Computed values

Compound & Space group & System & Method & Mean lattice thermal conductivity at 300 K by the Boltzmann equation in a learned potential [W/(m K)] & Lattice thermal conductivity in its best direction at 300 K by the Boltzmann equation in a learned potential [W/(m K)] & Lattice thermal conductivity in its worst direction at 300 K by the Boltzmann equation in a learned potential [W/(m K)] & Ratio of the best direction's lattice thermal conductivity to the worst's at 300 K by the Boltzmann equation in a learned potential & Mean lattice thermal conductivity with one isotope of each element at 300 K by the Boltzmann equation in a learned potential [W/(m K)] & Mean width of the phonons, as a share of their frequency, at 300 K by the Boltzmann equation in a learned potential [%] & expt. \\
\hline
CaPdO$_2$ & C2/m & temperature: 300 & Boltzmann equation in PET-MAD, on a structure that the potential relaxed and DFT didn't & 22.11 & 37.33 & 10.23 & 3.65 & 22.91 & 1.29 & - \\
LiBO2 & P-4m2 & temperature: 300, grain: 20 & Boltzmann equation in PET-MAD, on a structure that the potential relaxed and DFT didn't & 116.18 & 154.22 & 40.08 & 3.85 & 130.10 & 0.43 & - \\
ZnWSiN$_4$ & I-4 & temperature: 300 & Boltzmann equation in PET-MAD, on a structure that the potential relaxed and DFT didn't & 27.89 & 38.77 & 22.45 & 1.73 & 28.97 & 1.25 & - \\
InGa3N4 & P-43m & temperature: 300 & Boltzmann equation in PET-MAD, on a structure that the potential relaxed and DFT didn't & 92.74 & 92.74 & 92.74 & 1.00 & 104.89 & 0.20 & In0.25Ga0.75N (alloy, P63mc): thermal conductivity 2.8 W/(m K) (film, 608 nm, 295 K, time-domain thermoreflectance) \\
Si$_3$P$_4$ & C2/m & temperature: 300 & Boltzmann equation in PET-MAD, on a structure that the potential relaxed and DFT didn't & 30.93 & 59.10 & 6.05 & 9.77 & 31.25 & 0.60 & - \\
KCaCrO$_4$F & P2$_1$/c & temperature: 300 & Boltzmann equation in PET-OMat, on a structure that the potential relaxed and DFT didn't & 0.77 & 0.93 & 0.59 & 1.57 & 0.77 & 7.95 & - \\
BaLaAuTe3 & Pnma & temperature: 300 & Boltzmann equation in PET-MAD, on a structure that the potential relaxed and DFT didn't & 0.42 & 0.59 & 0.29 & 2.04 & 0.42 & 7.73 & - \\
Ni$_2$GeO$_4$ & Fd-3m & temperature: 300 & Boltzmann equation in PET-OMat, on a structure that the potential relaxed and DFT didn't & 29.67 & 29.67 & 29.67 & 1.00 & 30.58 & 1.03 & - \\
HgNi$_2$O$_3$ & R-3m & temperature: 300 & Boltzmann equation in PET-OMat, on a structure that the potential relaxed and DFT didn't & 13.16 & 15.60 & 11.94 & 1.31 & 13.44 & 1.96 & - \\
rock-salt MgS & Fm-3m & temperature: 300 & Boltzmann equation in PET-MAD, on a structure that the potential relaxed and DFT didn't & 17.77 & 17.77 & 17.77 & 1.00 & 18.72 & 1.31 & - \\
TiSn$_2$O$_6$ & P4$_2$/mnm & temperature: 300 & Boltzmann equation in PET-MAD, on a structure that the potential relaxed and DFT didn't & 19.12 & 20.34 & 18.52 & 1.10 & 19.62 & 1.30 & - \\
ordered In$_{0.2}$Al$_{0.8}$N & I-4 & temperature: 300 & Boltzmann equation in PET-MAD, on a structure that the potential relaxed and DFT didn't & 71.23 & 72.88 & 67.91 & 1.07 & 71.43 & 0.30 & - \\
YCuZnP$_2$ & P3m1 & temperature: 300 & Boltzmann equation in PET-MAD, on a structure that the potential relaxed and DFT didn't & 5.08 & 5.96 & 3.33 & 1.79 & 5.17 & 1.54 & - \\
ThMgAsN & P4/nmm & temperature: 300 & Boltzmann equation in PET-MAD, on a structure that the potential relaxed and DFT didn't & 9.53 & 13.36 & 1.85 & 7.20 & 9.80 & 1.09 & - \\
RbAgSe & P6$_3$/mmc & temperature: 300 & Boltzmann equation in PET-MAD, on a structure that the potential relaxed and DFT didn't & 1.36 & 1.61 & 0.85 & 1.89 & 1.37 & 3.30 & - \\
Zn$_2$AsN$_3$ & Cc & temperature: 300 & Boltzmann equation in PET-MAD, on a structure that the potential relaxed and DFT didn't & 36.74 & 40.69 & 33.98 & 1.20 & 38.70 & 0.83 & - \\